Computed values

Crystal & Space group & Case & Functional & Remark & Result & experiment \\
\hline
Al$_2$B$_3$N$_5$ & I-4m2, tetragonal & (100)-plane biaxial strain: -1% & HSE06 & - & average volume per atom 7.4 Å^3/atom & - \\
InLaSi$_2$ & P-3m1, trigonal & (11-20) biaxial strain, ε$_∥$ = -4.5%, ε$_⊥$ = 0 & r2SCAN & - & density of states N(E) averaged over approximately E$_F$ ± 0.2 eV 0.272 states/eV per atom; E$_{strained}$ − E$_{unstrained}$ 53.99 meV/atom; average in-plane stress (tensile positive) -8.965 GPa & - \\
Ba2OsBiO6 & R-3 & -0.75% uniaxial strain along [1-100] & HSE06 & not the ground state & c-axis length 14.72 Å; density ρ 8.362 g/cm³; mean NN distance 2.157 Å; shortest bond length from Ba to its first coordination sphere 2.752 Å; distance from barium to the furthest atom in its first coordination sphere 3.056 Å & - \\
Ru$_3$WTa$_4$ & P4/mmm, tetragonal & - & PBEsol & - & bulk modulus K 269 GPa & - \\
AlAs$_{4}$GaIn$_{4}$P$_{2}$ & No. 8 & +1.5% (001) biaxial strain & PBEsol & - & average volume per atom 25.9 Å^3/atom & - \\
Al4BAs5 & R3m & - & LAK & - & m$_e$* 0.15 m_e & - \\
HfNb3Zn4 & I4/mmm & - & r2SCAN & without LO-TO splitting & ω$_{max}$(Γ) 251 1/cm & - \\
ordered Ge$_{2.5}$Si$_{1.5}$C$_3$ & Cm, monoclinic & - & HSE06 & - & density of states N(E) averaged over approximately E$_F$ ± 0.4 eV 0.085 states/eV per atom & - \\
Ga2AlP2As & P3m1 & - & PBEsol+D3(BJ) & - & bulk modulus K 86 GPa & - \\
CdNb$_2$Cl$_6$ & C2/m, monoclinic & - & HISS & - & calculated energy band gap 0.00 eV & - \\
Ga$_3$BP$_4$ & R3m, rhombohedral & ε_[0001] = -1%, uniaxial & PET-MAD-S 1.6 (machine-learned potential) & - & E$_{strained}$ − E$_{unstrained}$ 1.135 meV/atom; uniaxial tensile stress (negative in compression) -2.022 GPa & - \\
ZnCd$_4$Mg$_2$Te$_7$ & R3m, rhombohedral & - & r2SCAN & - & hole effective mass m$_h$* harmonically averaged over directions 0.330 m_e & - \\
ordered Ba$_{0.25}$Sr$_{0.5}$Ca$_{0.25}$S & P2/m, monoclinic & - & r2SCAN & - & hole effective mass m$_h$* harmonically averaged over directions 0.572 m_e; ω$_{max}$(Γ) of the simulation cell 266.4 1/cm & - \\
LaKGeF$_6$ & P3, trigonal & - & HSE06 & - & bulk modulus K 37 GPa & - \\
AlNi$_2$Mo & P4/mmm, tetragonal & +4.5% shear deformation between [110] and [001] & PBEsol+DMFT & - & largest persistent d-electron local moment in the paramagnet 0.111 μB; maximum instantaneous local moment of a d shell 1.775 μB; quasiparticle mass renormalization 1.257 & - \\
Ruddlesden-Popper barium orthostannate & I4/mmm, tetragonal & (001)-plane biaxial strain: +1.6% & PET-OMat-S (machine-learned potential) & - & average volume per atom 17.5 Å^3/atom & unstrained Ba2SnO4 (I4/mmm): volume = 16.17 Å³/atom (diffraction) \\